Calculations on NaRaP3O9·3H2O in P-1 with r2SCAN0 yield a V/N of 12.1 Å³ per atom.

Calculations on CoScSi in Pnma with LDA yield a B0 of 161 GPa.

With r2SCAN, we obtain for a (001) slab of AlMn3 in I4/mmm a surface energy γ of 1.91 J/m^2.

Calculations on ZrPbO4 in P2/c with PBEsol yield a net magnetization of 0.00 Bohr magnetons per atom.

With r2SCAN, we obtain for hexagonal copper(II) sulphide an average potential for lithium uptake down to 0.05 V of 1.60 V, a gravimetric Li capacity (0.05 V lower cut-off) of 701 mAh/g and a ΔV/V0 after Li uptake to a lower cutoff of 0.05 V of 96 %.

Calculations on Hg2AgYF8 in I4/mmm with r2SCAN yield a formation energy from the elements of -2.47 eV/atom.

Calculations on a (110) slab of zinc monoselenide (ZnSe) with r2SCAN+rVV10 yield an ionization potential of 5.95 eV. When it is measured, the ionisation energy is 6.82 eV ((110) face).

Calculations on bismuth diselenide (BiSe2) in C2/m with HSE06 yield a theoretical band gap Eg of 1.17 eV.

Calculations on Fe3GaGe2 in P6/mmm with r2SCAN yield a highest magnetic moment on any atom of 2.24 μ_B, a magnetization of 0.00 T, a modulus of the electron spin polarization P(EF) of 0.00 % and a ferromagnetic stabilization energy relative to the lowest competing magnetic order of -39 meV per magnetic atom.

Calculations on a (02-23) slab of Fe7Mn2 in P-3m1 with r2SCAN yield a surface energy γ of 1.98 J/m^2.

With r2SCAN+rVV10, we obtain for Sc2O2S in P63/mmc a V/N of 13.4 Å³ per atom. Measurements on Sc2O2S (P63/mmc) find a volume of 13.43 Å³/atom (diffraction).

With r2SCAN, we obtain for Fe3Ir5 in Cmmm a net magnetization of 0.00 Bohr magnetons per atom.

Calculations on BaGa4Se7 in Pc with HSE06 yield a V/N of 27.2 Å³ per atom. In the lab, BaGa4Se7 (Pc) shows a volume of 26.01 Å³/atom (93 K, diffraction).

Calculations on InCoHf2 in Fm-3m with r2SCAN yield a B0 of 131 GPa.

Calculations on MgGeTeO6 in P-31c with r2SCAN yield a B0 of 138 GPa.

Calculations on KSbS2 in C2/c with HSE06 yield a theoretical band gap Eg of 2.30 eV. Experiment gives it a band gap of 1.67 eV (polycrystal, 300 K, database entry flagged as not calculated).